## interface of YInO3 with SrZrO3 on BiScO3(001)
a dielectric-dependent hybrid with spin–orbit coupling results
hole barrier from YInO3 into SrZrO3: 0.705 eV
calculated band gap of YInO3: 4.78 eV
calculated band gap of SrZrO3: 5.88 eV

## I4/mmm TaNi2(001) on R-3m BaNiF6(10-10)
r2SCAN+rVV10 results
shortest film–substrate distance: 1.83 angstrom
interface dipole Δ: -1.91 eV

## Ag(001) on an YF3(001) substrate
r2SCAN+rVV10 with HSE06 band edges results
n-SBH: 4.23 eV

## R-3 MgTiO3(0001) on F-43m InP(111)A, fit 3
r2SCAN+rVV10 with HSE06 band edges results
hole barrier from MgTiO3 into InP: -3.26 eV
electron barrier from InP into MgTiO3: 0.627 eV

## cubic NaI(110) covered by cubic ZnAl2O4(110)
r2SCAN+rVV10 results
ideal work of separation (W_sep): 0.633 J/m2
shortest film–substrate distance: 2.17 angstrom
interface dipole Δ: 0.755 eV

## cubic SrSe(100) on top of SiC(110) (F-43m), lattice match 2
r2SCAN+rVV10 with HSE06 band edges results
hole barrier from SrSe into SiC: -0.419 eV
electron barrier from SiC into SrSe: 0.297 eV

## Zn(0001) on a Ga-terminated Ti2GaC(0001) substrate
r2SCAN+rVV10 results
separation work: 1.82 J/m2
angle of contact: 0 °
interfacial distance: 2.27 angstrom

## Pm-3m Ti3AlC(100) on Pm-3m LaAlO3(110)
r2SCAN+rVV10 results
remark: this method failed a lab check: work of separation
ideal work of separation (W_sep): 1.74 J/m2

## Cc BiScO3(010) on F-43m GaAs(110)
r2SCAN+rVV10 results
ideal work of separation (W_sep): 0.825 J/m2
shortest film–substrate distance: 1.81 angstrom
interface dipole Δ: -0.601 eV

## P-3m1 TiSe2(0001) on C2/m BaBiO3(001)
r2SCAN+rVV10 results
shortest film–substrate distance: 3.19 angstrom
interface dipole Δ: 2.10 eV

## Im-3m Na(110) on P42/mnm MgF2(110)
r2SCAN+rVV10 results
remark: this method failed a lab check: work of separation
ideal work of separation (W_sep): 0.494 J/m2

## I4/mcm CuAl2(110) on Fddd RuGa2(010)
r2SCAN+rVV10 with HSE06 band edges results
remark: this method failed a lab check: a barrier's change between two metals on one substrate
n-SBH: 0.766 eV
p-SBH: -0.176 eV

## P-3m1 BaMg2Sb2(0001) on F-43m GaAs(110), fit 4
r2SCAN+rVV10 results
ideal work of separation (W_sep): 0.673 J/m2
shortest film–substrate distance: 2.54 angstrom
interface dipole Δ: -0.975 eV

## 1L-MoTe2/1L-PtS2
r2SCAN+rVV10 results
interface binding energy: 16.1 meV/Å^2
interlayer distance: 3.59 angstrom
interface dipole Δ: -0.195 eV

## orthorhombic YFeO3(110) covered by tetragonal Ir3Si(101)
r2SCAN+rVV10 results
shortest film–substrate distance: 1.70 angstrom
interface dipole Δ: 1.70 eV

## Pm-3m ScAl3(110) on Cmcm NaAlF4(010)
r2SCAN+rVV10 results
shortest film–substrate distance: 2.31 angstrom
interface dipole Δ: 1.61 eV

## Im-3m Li(110) on P6/mmm AlB2(10-11), fit 2
r2SCAN+rVV10 results
ideal work of separation (W_sep): 1.91 J/m2
shortest film–substrate distance: 2.32 angstrom
contact potential difference: -1.20 eV

## In0.1875Al0.8125As/In0.4375Al0.5Ga0.0625P on AlAs(001)
HSE06 with spin–orbit coupling results
electron barrier from In0.1875Al0.8125As into In0.4375Al0.5Ga0.0625P: -0.104 eV
hole barrier from In0.1875Al0.8125As into In0.4375Al0.5Ga0.0625P: 0.374 eV
calculated band gap of In0.1875Al0.8125As: 1.87 eV
calculated band gap of In0.4375Al0.5Ga0.0625P: 2.14 eV

## C2/m Ni3Sn4(100) on Fm-3m Co2FeSi(100), fit 3
r2SCAN+rVV10 results
ideal work of separation (W_sep): 3.68 J/m2
shortest film–substrate distance: 2.36 angstrom
contact potential difference: -0.0169 eV

## ilmenite-type lithium niobate (#148)
r2SCAN results
volume: 11.1 A^3/atom
experiment: volume = 11.26 Å³/atom (diffraction)

## rhombohedral Al2O3(01-12) covered by hexagonal MoC(11-20)
r2SCAN+rVV10 results
shortest film–substrate distance: 2.13 angstrom
interface dipole Δ: 0.340 eV

## P63/mmc Mg(0001) on P63/mmc MoSe2(0001)
r2SCAN+rVV10 results
remark: this method failed a lab check: work of separation
ideal work of separation (W_sep): 0.446 J/m2

## rhombohedral NaBiO3(0001) on top of tetragonal SnO2(101)
r2SCAN+rVV10 with HSE06 band edges results
hole barrier from NaBiO3 into SnO2: 0.595 eV
electron barrier from SnO2 into NaBiO3: 0.377 eV

## trigonal Rb2PtC2(10-10) covered by rhombohedral Ga2O3(01-12)
r2SCAN+rVV10 results
ideal work of separation (W_sep): 0.370 J/m2
shortest film–substrate distance: 2.86 angstrom
interface dipole Δ: 1.48 eV

## tetragonal AgGaSe2(101) on top of cubic InP(110)
r2SCAN+rVV10 with HSE06 band edges results
hole barrier from AgGaSe2 into InP: 0.0665 eV
electron barrier from InP into AgGaSe2: 0.0732 eV

## Rh(001) on NaTaO3(010) (orthorhombic perovskite structure)
r2SCAN+rVV10 results
interfacial distance: 2.23 angstrom

## chalcopyrite BeSiAs2 (I-42d)
HSE06 results
hole Fermi surface complexity factor (HSE06): 2.0
HSE06 hole effective mass along the lightest direction: 0.37 m_0
largest principal hole effective mass (HSE06): 0.38 m_0
minimum vertical separation between the two highest valence bands near the VBM (HSE06): 0.00 eV
assured HSE06 complexity factor for holes: 2.0
assured DOS mass m_d* for holes from HSE06: 0.60 m_0

## cubic Ir3Ge7(100) covered by cubic TaN(100)
r2SCAN+rVV10 results
ideal work of separation (W_sep): 2.09 J/m2
shortest film–substrate distance: 2.36 angstrom
contact potential difference: -1.69 eV

## Ir3V on amorphous ZrO2
r2SCAN with HSE06 band edges results
remark: a learned potential made the glass; doubtful
p-SBH: 3.36 eV

## cubic Sc3InN(111) covered by hexagonal Zr(0001)
r2SCAN+rVV10 results
ideal work of separation (W_sep): 4.15 J/m2
shortest film–substrate distance: 2.27 angstrom
contact potential difference: -0.0868 eV

## Fm-3m Al(110) on P-4m2 InGaP2(112) [zincblende (110)]
r2SCAN+rVV10 with HSE06 band edges results
remark: this method failed a lab check: a barrier's change between two metals on one substrate
n-SBH: 1.04 eV
p-SBH: 0.741 eV

## tetragonal Gd2BiO2(001)/tetragonal BaSrTi2O6(110) [perovskite (100)] interface
r2SCAN+rVV10 with HSE06 band edges results
remark: this method failed a lab check: a barrier's change between two metals on one substrate; 4f levels left out
n-SBH: -0.0132 eV
p-SBH: 3.32 eV